First-principles data

Experiment gives bulk NbSi2 (P6222) a band gap of 0 eV (a metal, no gap). With r2SCAN, we obtain for the (0001) surface of C40 NbSi2 (film thickness 4.4 Å) a computed band gap of 0.00 eV.

With HSE06@PBE, we obtain for the (11-20) surface of ordered AlP0.5Sb0.5 (#160) (film thickness 8.3 Å) a computed band gap of 1.52 eV.

With HSE06@PBE, we obtain for monoclinic NaOH a computed band gap of 4.86 eV.

When Hf0.5Ti0.5O2 (orthorhombic, Pbcn) is measured, the optical gap is 3.42 eV (film, annealed, indirect allowed transition, XPS Hf:Ti 0.38:0.62, optical absorption). Calculations on the (1 0 0) surface of ordered Hf0.5Ti0.5O2 (#51) (film thickness 5.8 Å) with PBE yield a computed band gap of 2.29 eV.

With HSE06, we obtain for O4 Si1 Ti1 (#3) a computed band gap of 5.73 eV.

Measurements on bulk C (diamond, Fd-3m) find a band gap of 5.5 eV (bulk). Calculations on the (110) surface of C (Fd-3m) (5.0 Å film, hydrogen-capped) with revPBE+D3(BJ) yield a computed band gap of 2.31 eV.

Measurements on bulk As1 Ga1 (cubic, F-43m) find a band gap of 1.42 eV (direct). With HSE06@PBE, we obtain for the (1 1 0) surface of As1 Ga1 (film thickness 10.2 Å) a computed band gap of 1.41 eV.

With LDA, we obtain for the (1 1 0) surface of La1 Mg1 Si1 (#109) (film thickness 6.1 Å) a computed band gap of 0.00 eV.